DFT results

crystal & symmetry & case & experiment & method & remark & result \\
\hline
Bi2Se3S & Cm & - & - & r2SCAN+D3(BJ) & - & energy of formation -0.37 eV per atom \\
PdFe15 & Pm-3m, #221 & - & - & MACE-MPA-0 (machine-learned potential) & - & bulk modulus 186 GPa \\
WAu5 & P-62m & -1.2% biaxial strain in the (0001) plane & - & PBEsol & - & reflectance at 589 nm 49.68 %; refractive index at 589 nm 3.460; extinction coefficient at 589 nm 2.759; refractive index at 193 nm 1.405; extinction coefficient at 193 nm 2.018 \\
Ba4CuAuAs2 & P4/mmm, #123 & - & - & HSE06 & - & energy of formation -0.88 eV per atom \\
TiTaFeCo & F-43m, #216 & under biaxial strain of -2% in the (001) plane & - & mBEEF & - & net moment 0.47 μB per atom \\
C12H14Cl2N2O8 & P-1, #2 & P = 3 GPa & C12H14Cl2N2O8 (P-1) at ambient pressure: volume 10.17 Å³/atom (120 K, diffraction) & r2SCAN+rVV10 & - & volume 8.6 Å³ per atom \\
C6H8N2O2 & P2_1/c, #14 & under biaxial strain of -1.2% in the (001) plane & - & r2SCAN+D4 & - & calculated smallest direct gap 2.504 eV \\
Hf6GaAs2 & P3, #143 & - & - & r2SCAN & - & density of states within about 0.4 eV of the Fermi level 0.353 states/eV per atom \\
VMoNi4 & Pmmn, #59 & - & - & PBEsol & - & energy of formation -0.19 eV per atom \\
Ru9Ni & P-6m2, #187 & under biaxial strain of -2.4% in the (0001) plane & - & PET-OMat-S (machine-learned potential) & - & volume 13.1 Å³ per atom \\
C7H3IN4 & P2_1, #4 & P = 1.5 GPa & - & rVV10 & without LO-TO splitting & top optical phonon 3150 cm⁻¹ \\
RuO4 & C2/c, #15 & under biaxial strain of -2% in the (100) plane & - & r2SCAN+D3(BJ) & - & mean electron mass 2.29 electron masses \\